First-principles data

Crystal  Symmetry  Case  Theory  Remark  Result  measured
ruthenium tungsten niobium oxide (RuW2NbO8)  Cmmm, No. 65  uniaxially strained by +3% along [001]  DFT (PBE)  doubtful  average DOS within approximately ±0.4 eV of the Fermi level 0.336 states/eV per atom  -
Al4AsN3  Cm, No. 8  -  r2SCAN meta-GGA  -  density ρ 3.592 g/cc; mean nearest-neighbour distance 1.969 Å; lattice parameter a 12.17 Å; lattice parameter b 3.327 Å; lattice parameter c 5.755 Å; cell angle beta (conventional cell) 116.8 °  -
intermetallic Mo2Co  I4/mcm, No. 140  -  DFT (PBEsol)  doubtful  basal-plane Drude plasma energy ħω_p 3.992 eV  -
ordered Sn0.1Si0.9  Cm, No. 8  -  optB88-vdW  doubtful: it includes the strain energy of another functional's geometry  formation energy per atom 0.05 eV per atom  -
lead hafnium zirconium oxide (Pb2HfZrO6)  P4mm, No. 99  -  DFT (PBE)  -  computed bandgap 2.18 eV  -
Ca2TiSiO6  P4/mmm, No. 123  uniaxially strained by +0.5% along [110]  DFT (PBEsol)  -  mean atomic volume 10.3 Å3/atom  unstrained Ca2TiSiO6 (Fm-3m): volume 10.17 Å³/atom (diffraction)
In4Ga2P3Sb3  Cm, No. 8  under biaxial strain of +0.8% in the (001) plane  DFT-LDA  -  strain energy 1.051 meV per atom; average in-plane stress (tensile positive) 0.766 GPa  -
VHfS2Se2  -  2D form, +2% uniaxial strain along the shortest lattice vector  MACE-MPA-0 (machine-learned potential)  -  strain energy 2.657 meV per atom; uniaxial stress (tension positive) 1.155 N/m  -